{"formula": "LaInV2O8", "sg": "I-4m2, no. 119", "case": "in the LaYV2O8 lattice", "xc": "GGA-PBEsol", "me* [m0]": 1.41}
{"formula": "Ru2GeSi", "sg": "P4/mmm", "case": "+2% biaxial strain in the (110) plane, other dimensions held", "xc": "r²SCAN", "density of electronic states g(E) within roughly 0.2 eV on either side of the Fermi level [states/eV per atom]": 0.169, "E_strained − E_unstrained [meV per atom]": 17.03, "direction-averaged in-plane stress σip (positive for tension) [GPa]": 10.06}
{"formula": "Ba3ZrSn2O9", "sg": "P4/mmm", "xc": "GGA-PBE", "direction-averaged hole mass mh (harmonic mean) [m0]": 1.863}
{"formula": "Cs3Rb2Br2I3", "sg": "I4/mmm, no. 139", "case": "uniaxially strained by +2.4% along [001]", "xc": "r²SCAN+rVV10", "calculated band-gap energy [eV]": 4.2}
{"formula": "MgSiO3", "sg": "C2/m, no. 12", "measured": "MgSiO3 (R-3): highest zone-centre phonon = 802 cm⁻¹ (powder, 293 K, Raman spectroscopy)", "xc": "rigid-ion Morse (force field)", "remark": "without LO-TO splitting", "highest-frequency Γ mode without LO–TO splitting [1/cm]": 983}
{"formula": "Sb2SeTe2", "case": "sheet, +3% uniaxial strain along a shortest lattice vector, other dimensions held", "xc": "GGA-PBEsol", "me* [m0]": 0.10}
{"formula": "Y2Re4SiGeC2", "sg": "Amm2, no. 38", "case": "ε_biax = -1.6% in the (001) plane", "xc": "GGA-PBEsol", "calculated band-gap energy [eV]": 0.0}
{"formula": "InGaO3", "sg": "R32, no. 155", "measured": "InGaO3 (β-Ga2O3 type, C2/m): band gap = 3.3 eV (approximate)", "xc": "DFT-LDA", "calculated Eg (direct) [eV]": 1.811}
{"formula": "paraelectric LiNbO3", "sg": "R-3c, no. 167", "measured": "LiNbO3 (hexagonal, R3c): formation enthalpy = -1365.2 kJ/mol (298 K)", "xc": "GGA-PBE", "remark": "doubtful: it includes the strain energy of another functional's geometry", "enthalpy of formation [eV atom⁻¹]": -2.6}
{"formula": "CsVI3", "sg": "P6_3/mmc, no. 194", "case": "spin-polarized, FM", "xc": "revPBE", "net spin moment [μB/atom]": 0.6}
{"formula": "Ga2Sb2Se3Te3", "sg": "Cm, no. 8", "xc": "DFT-LDA", "enthalpy of formation [eV atom⁻¹]": -0.2}
{"formula": "ZrTi2NiSi4", "sg": "Pmm2", "xc": "GGA-PBEsol", "volume [Å³ per atom]": 15}